Formula & Symmetry & System & Functional & Remark & Result & expt. \\
\hline
double perovskite ReCoBa$_{2}$O$_{6}$ & - & neutral vacant Co site, 40-atom supercell, referenced to the pure elements & DFT-PBEsol & not the ground state & E$_{f}$ 0.00 eV & - \\
Ga2AlN2P & Imm2 & (100) surface, 6.8 Å film & DFT-HSE06 & - & theoretical min. direct gap 2.983 eV & - \\
trigonal ScTiIr & No. 157 & Mn substituting for Ti, 1 in every 9 substituted & DFT-r2SCAN & - & unit-cell parameter a 6.566 angstrom; c-axis length 4.341 angstrom; doped-site bond distance d$_{avg}$, averaged over the 2 nearest neighbours 2.586 angstrom; change in average atomic volume -0.480 % & - \\
TaRu5 & P-62m & - & DFT-r2SCAN & - & unit-cell parameter a 4.763 angstrom; c-axis length 4.354 angstrom; mass per unit volume 13.33 g/cc; mean nearest-neighbor separation 2.685 angstrom; smallest interatomic separation 2.676 angstrom & - \\
triclinic Nb$_{2}$Ru$_{3}$Ni$_{3}$Al$_{4}$ & No. 1 & neutral Ni on the Ru site (site 2 of 3), 36-atom supercell, elemental reference states & optB86b-vdW & doubtful: it includes the strain energy of another functional's geometry & E$_{f}$ 0.43 eV & - \\
TiPdGe & P-62m & - & DFT-r2SCAN & - & unit-cell parameter a 6.595 angstrom; c-axis length 3.721 angstrom; mass per unit volume 8.065 g/cc; mean nearest-neighbor separation 2.563 angstrom; average distance between Ge and its 9 nearest neighbours 2.625 angstrom & a = 6.603, c = 3.7 Å (293 K, diffraction) \\
In4PAsSb2 & Amm2 & - & LAK & - & heat of formation -0.35 eV per atom & - \\
monoclinic PdTeI$_{2}$ & No. 11 & - & DFT (LDA) & - & theoretical band gap E$_{g}$ 0.00 eV & - \\
tetragonal SrSeO$_{4}$ & No. 88 & (001) slab, film thickness 6.1 Å & DFT-PBEsol & - & conduction band minimum below the vacuum level 3.41 eV & - \\
L12 AuCu3 & Pm-3m & Pd substituting for Au, 1 in 8 & DFT (LDA) & doubtful: it includes the strain energy of another functional's geometry & substitution energy E$_{sub}$ -0.39 eV & - \\
1:2 ordered perovskite Ba$_{3}$CaTa$_{2}$O$_{9}$ & - & W substituting for Ta, 1 in every 6 substituted & DFT-HSE06 & - & substitution energy E$_{sub}$ 3.71 eV & - \\
orthorhombic AuCu$_{5}$Zn$_{2}$ & No. 55 & Ag substituting for Au, 1 in every 4 substituted & DFT-r2SCAN & - & N(E) within ~0.4 eV of E$_{F}$ 0.279 states/eV per atom & - \\
ReK$_2$RbO$_4$ & I$\bar{4}$ & - & SCAN+rVV10 & doubtful & orientationally averaged effective hole mass (harmonic average) 4.807 mₑ & - \\
tetragonal Hf$_{2}$Pd$_{3}$Ag & No. 99 & - & DFT-r2SCAN & - & N(E) within ~0.2 eV of E$_{F}$ 0.341 states/eV per atom & - \\
tetragonal Ti$_{3}$IrRh$_{2}$ & No. 123 & (101) slab, film thickness 8.4 Å & DFT-HSE06 & doubtful: it includes the strain energy of another functional's geometry & surface energy 2.21 J/m2 & - \\
monoclinic In$_{2}$Ga$_{4}$As$_{5}$Sb & No. 6 & Fe substituting for Ga (site 1 of 4), 1 in every 8 substituted & DFT-PBEsol & doubtful: the moment doesn't fit the electron count, so bands are partly filled on this k-mesh & total spin moment per cell 3.651 μB; max. atomic spin moment m$_{s}$ 2.868 μB & - \\